In2SeS (#156), at 4.5 GPa by rev-vdW-DF2 -> volume per atom 26 Å³ per atom
Cs2SiF6 (Fm-3m), -1% uniaxial strain along [111] by PET-MAD-S 1.6 (machine-learned potential) -> volume per atom 19 Å³ per atom [lab value: unstrained Cs2SiF6 (Fm-3m): volume 19.52 Å³/atom (diffraction)]
MgZn4O5 (R3m) by MACE-MPA-0+D3(BJ) (machine-learned potential) -> volume per atom 12 Å³ per atom
Ga4PN3 (#215) by r²SCAN -> volume per atom 13 Å³ per atom